First-principles data

When VNi in P2<sub>1</sub>/m, No. 11 (-1.6% strain applied along the [010] axis) is calculated with DFT (r2SCAN), the V/N is 11.6 Å3/atom.
We ran DFT (r2SCAN) on indium in I4/mmm, No. 139 (remark: doubtful) and found that its V/N is 26.6 Å3/atom. In experiments on it, the volume is 26.14 Å³/atom (diffraction).
We ran rigid-ion Morse (force field) on 9R-barium metasilicate (-1.2% biaxial strain parallel to (11-20)) and found that its V/N is 12.1 Å3/atom.
We ran MACE-MPA-0 (machine-learned potential) on ordered Mg<sub>0.25</sub>Cd<sub>0.5</sub>Hg<sub>0.25</sub>Te in P-42m, No. 111 (pressure: 2 GPa) and found that its V/N is 34.6 Å3/atom.